Computed values

WC-type MoP | r2SCAN | V/N: 14.4 Å³ per atom [measured: volume = 14.35 Å³/atom (diffraction)]
CaSbN (P21/m) | PBEsol | calculated density: 4.831 g/cm³ | mean distance to the closest neighbouring atom: 2.141 angstrom | unit-cell parameter a: 4.876 angstrom | lattice parameter b: 4.323 angstrom | c-axis lattice parameter: 5.735 angstrom | conventional unit cell angle β: 90.83 degrees
HfW2TiO8 (Imm2), on the lattice of HfZr2TiO8 | r2SCAN | density of states N(E) averaged over approximately E_F ± 0.4 eV: 0.346 states/eV per atom | spin polarisation near the Fermi level: 4.51 %
trigonal TiW5 (P-3m1) | EAM (force field) | V/N: 16.2 Å³ per atom
orthorhombic Sc4Sb2AsTe (Cmmm), using the Sc4Bi2AsTe cell parameters | HSE06 | density of states N(E) averaged over approximately E_F ± 0.2 eV: 0.302 states/eV per atom
monoclinic BaO4 (P2/m) | SCAN+rVV10 | density of states N(E) averaged over approximately E_F ± 0.2 eV: 0.650 states/eV per atom
Sn2GeSi2 (R-3m) | MS2 | formation enthalpy: 0.17 eV/atom
SnSiO4 (Cmmm), +2% uniaxial strain along [001], other dimensions held | SCAN | strain energy: 6.404 meV atom⁻¹ | longitudinal stress in uniaxial tension (+) or compression (−): 10.04 GPa